compound; space group; theory; static dielectric constant ε0; lab value
BiF5; #87; r2SCAN+rVV10; 7; -
double perovskite WCa3O6; -; HSE06; 26; static permittivity 15.3 (polycrystal, microwave dielectric measurement)
TlNaCO3; #12; r2SCAN+rVV10; 14; -
WNa2S4; #121; r2SCAN; 8; -
SnZnF6; #148; r2SCAN; 6; -
TaO2(OCN); P21; r2SCAN+rVV10; 15; -
LiNa2SbS4; #121; r2SCAN; 17; -
NbO2(ClO2); P21; PBEsol; 41; -
Tl3InCl4; R-3m; r2SCAN+rVV10; 88; -
SnPbNa2F6; #146; r2SCAN; 11; -
MgFrF3; #221; r2SCAN; 9; -
LiY3SiSe6S; P21; r2SCAN+rVV10; 16; -
BeLiP; #129; HSE06; 14; -
K4GeP4S12; #15; r2SCAN+rVV10; 7; -
Lu2OSI2; #11; r2SCAN+D4; 9; -
NaLiZnBr4; Pna21; r2SCAN+rVV10; 5; -
PaBiO4; #129; r2SCAN; 40; -
n = 2 Ruddlesden–Popper Ti2Sr3O7; -; r2SCAN; 133; static permittivity 57.9 (ceramic, at 2.5 GHz)
VCs3Te2S2; #42; r2SCAN+rVV10; 7; -
Pb2LiCsTe3; #160; r2SCAN; 26; -
zircon-type TaBO4; -; r2SCAN+rVV10; 14; -
phenakite-type BeP2N4; -; r2SCAN; 8; -
ordered Na0.5Li0.5NbO3; #146; r2SCAN; 34; -
IrSiP; #31; r2SCAN; 26; -
AgNa5Ge2S7; #15; r2SCAN; 10; -
Cs2CaF4; I4/mmm; r2SCAN; 8; -
Pb3IF5; #129; r2SCAN+rVV10; 34; -
NiGe2Se4; #10; r2SCAN+rVV10; 11; -
SrS2C2N2; #12; r2SCAN; 7; -
Rb4Ta3SbO12; C2; r2SCAN; 12; -
ScBrF2; #123; r2SCAN; 14; -
LiAlO2; P4/nmm; r2SCAN; 6; -